Formula, Symmetry, System, Theory, Remark, Result, measured
CaBi2S4, R-3m, -, rVV10, -, formation energy -1.0 eV/atom, -
Mg3PCl3, Pm-3m, -, BEEF-vdW, -, shear modulus (Hill average) 35.98 GPa; Young's modulus (Hill average) 87.76 GPa; elastic constant C11 100.1 GPa; elastic constant C12 28.14 GPa; elastic constant C44 35.98 GPa, -
tetragonal Sc2CuRu, "P4/mmm, #123", -, PET-OMAD-S (machine-learned potential), -, volume 16 Å³/atom, -
tetragonal FeCoSi2, "P4/mmm, #123", -, DFT-HSE06, -, elastic constant C13 177.2 GPa; elastic constant C33 236.4 GPa; elastic constant C44 80.23 GPa; largest spin moment on one atom 0.988 μB; Poisson's ratio (Hill average) 0.345; longitudinal speed of sound in a polycrystal 6.830 km/s, -
tetragonal K3O4F, "I4/mmm, #139", -, SevenNet-0 (machine-learned potential), -, volume 19 Å³/atom, -
rhombohedral B7P2As3Sb2, "R3m, #160", "(11-20) plane strained biaxially by +3.6%, remaining dimensions unchanged", DFT (LDA), -, calculated smallest direct gap 1.001 eV, -
hexagonal CaAuAs, "P-6m2, #187", -, DFT-r2SCAN, doubtful: it includes the strain energy of another functional's geometry, energy relative to the P63mc structure 40.09 meV/atom, -
tetragonal V4MoAl, "P4/mmm, #123", -, DFT-PBEsol, -, lowest optical phonon at the zone centre (negative if imaginary) 103.0 cm⁻¹; resistivity from phonons at 300 K (in the basal plane) 26.18 μΩ cm; resistivity from phonons at 300 K (along c) 42.51 μΩ cm; electron-phonon coupling constant λ 0.419; electrons' mean free path at 300 K 4.432 nm, -
cubic Ca3GaO, "Pm-3m, #221", ε_biax = -1.6% in the (001) plane, DFT-HSE06, "doubtful: the k-mesh, or the interpolation on it, may be too coarse", "energy relative to the unstrained cell 4.582 meV/atom; mean in-plane stress, positive in tension -2.000 GPa", -
monoclinic SrCaGe2TeS3, "Pm, #6", -, DFT-r2SCAN, -, mean electron effective mass 0.62 m_e, -
orthorhombic Y2Ir2Ag, "Immm, #71", -, DFT-HSE06, -, density of states within about 0.2 eV of the Fermi level 0.413 states/eV per atom, -
rhombohedral MgZn3Te4, "R3m, #160", -, MACE-MPA-0+D3(BJ) (machine-learned potential), without LO-TO splitting, highest zone-center phonon frequency 272 cm-1, -
tetragonal Co4Ga3Ge, "P4/mmm, #123", -, DFT-PBEsol, -, lattice constant a 2.846 Å; lattice constant c 11.44 Å; density 9.278 g/cm³; mean distance to the nearest neighbour 2.455 Å, -
trigonal ScTi3Sb2P2, "P3m1, #156", -, MS-B86bl, -, formation energy -1.0 eV/atom, -
orthorhombic HfSiC2, "Pmc21, #26", ε_biax = -1.2% in the (001) plane, B3LYP, -, calculated band gap 1.3 eV, -
cubic CuRh2Al, "Fm-3m, #225", -, DFT (LDA), -, lowest optical phonon at the zone centre (negative if imaginary) 186.8 cm⁻¹, -
monoclinic MgV2O6, "C2/m, #12", ε_biax = -1.6% in the (010) plane, PET-OMat-S (machine-learned potential), without LO-TO splitting, highest zone-center phonon frequency 966 cm-1, "unstrained MgV2O6 (C2/m): highest zone-centre phonon = 925 cm⁻¹ (powder, Raman)"
1T-HfS2, P-3m1, "+1.5% biaxial strain in the (0001) plane, other dimensions held", PBE0, -, calculated smallest direct gap 3.511 eV, -
rhombohedral Ba2ScBiO6, "R-3, #148", -, MACE-MPA-0+D3(BJ) (machine-learned potential), without LO-TO splitting, highest zone-center phonon frequency 702 cm-1, -
cubic Ta2NbIr, "Fm-3m, #225", -, DFT-HSE06, without LO-TO splitting, highest zone-center phonon frequency 246 cm-1, -
LiNbO3-type ZnSnO3, -, +1.5% uniaxial deformation along [1-100], DFT-PBEsol, -, lowest optical phonon at the zone centre (negative if imaginary) 107.6 cm⁻¹, -
hexagonal IrZnGa, "P-62m, #189", -, DFT-HSE06, -, calculated band gap 0.0 eV, -
NaLaOsH6, F-43m, -, PBEsol+D3(BJ), -, hole mass (harmonic mean over directions) 2.225 m_e; shear modulus (Hill average) 37.61 GPa; Young's modulus (Hill average) 95.52 GPa; elastic constant C11 120.2 GPa; elastic constant C12 43.74 GPa, -
rhombohedral Ca2LaTaO6, "R-3, #148", -, DFT-r2SCAN, without LO-TO splitting, highest zone-center phonon frequency 764 cm-1, -
monoclinic Y2Tl2TeS3, "Cm, #8", -, DFT-PBEsol, -, mean distance from Te to its 6 nearest neighbours 3.148 Å; mean distance from S to its 6 nearest neighbours 2.991 Å, -
monoclinic WMoAl2, "Pm, #6", same cell size and shape as WMoNi2, DFT (LDA), doubtful, mean Fermi velocity 5.256 10⁵ m/s, -
trigonal Ba3HfZrSnO9, "P3m1, #156", -, DFT-PBEsol, -, bulk modulus 162 GPa, -
monoclinic ScSb3Se4S2, "Pm, #6", -, DFT (LDA), -, calculated band gap 0.4 eV, -
trigonal CdZn2O3, "P31m, #157", -, DFT-PBEsol, -, volume 13 Å³/atom, -
Au2ZnGeS4, I-42m, -, SG4, -, lowest optical phonon at the zone centre (negative if imaginary) -43.62 cm⁻¹, -
rhombohedral AgBiSTe, "R3m, #160", -, DFT-PBEsol, -, volume 25 Å³/atom, -
hexagonal CrS, "P63/mmc, #194", -, MACE-MPA-0 (machine-learned potential), not the ground state; without LO-TO splitting, highest zone-center phonon frequency 226 cm-1, -